Computed values

1. In2SbBr, ultrathin sheet, at the lattice parameters of In2SbCl: PBEsol (remark: doubtful) electron affinity 3.38 eV
2. SnGeS3Se (P1), (001) biaxial strain, ε = +3%: rSCAN mean electron effective mass 0.40 electron masses
3. GaB2P3 (P3m1): r2SCAN density of states within about 0.4 eV of the Fermi level 0.050 states/eV per atom
4. Al4TeSe2S (P3m1): PBE+D3(BJ) lowest optical phonon at the zone centre (negative if imaginary) 21.81 cm⁻¹
5. indium scandium aluminum nitride InScAl2N4 (P3m1), external pressure of 3 GPa: PET-OMat-S (machine-learned potential) volume 12.7 Å³ per atom
6. hcp Ag (P63/mmc), +0.75% biaxial strain in the (11-20) plane: EAM (force field) volume 17.3 Å³ per atom [measured: unstrained Ag (P63/mmc): volume 17.81 Å³/atom (diffraction)]
7. Ru3Ni intermetallic (Immm): PET-OMat-S (machine-learned potential) formation energy 0.32 eV per atom
8. lutetium barium copper oxide LuBa2Cu3O6 (P4/mmm), (110) biaxial strain, ε = +2%: r2SCAN volume 15.0 Å³ per atom [measured: unstrained LuBa2Cu3O6 (P4/mmm): volume 14.55 Å³/atom (diffraction)]
9. zirconium molybdenum nitride ZrMoN2 (R-3m), at the lattice parameters of TiMoN2: PBEsol mean distance to the nearest neighbour 2.111 Å, mean distance from the Zr site to its 6 nearest neighbours 2.146 Å
10. titanium tungsten oxide TiWO5 (Amm2): LDA (remark: doubtful: the cell's symmetry or starting geometry may have kept it from a lower structure) density of states within about 0.2 eV of the Fermi level 0.088 states/eV per atom
11. Hf3TiS8 (I-42m): PBEsol formation energy -1.32 eV per atom
12. Cd2SSe (R-3m), -1.6% biaxial strain in the (0001) plane: PBE volume 21.8 Å³ per atom
13. L12 PdCo3, at the lattice parameters of PdCu3: PET-OMat-S (machine-learned potential) lowest optical phonon at the zone centre (negative if imaginary) 77.58 cm⁻¹
14. full-Heusler AlTaFe2 (Fm-3m): PBEsol density 10.63 g/cm³, mean distance to the nearest neighbour 2.531 Å, lattice constant a 5.845 Å, mean distance from the Al site to its 8 nearest neighbours 2.531 Å
15. CsCl-type ScAg: LDA (remark: without LO-TO splitting) highest zone-center phonon frequency 173 cm⁻¹
16. NbMoPt2 intermetallic (Pm): PBEsol volume 15.5 Å³ per atom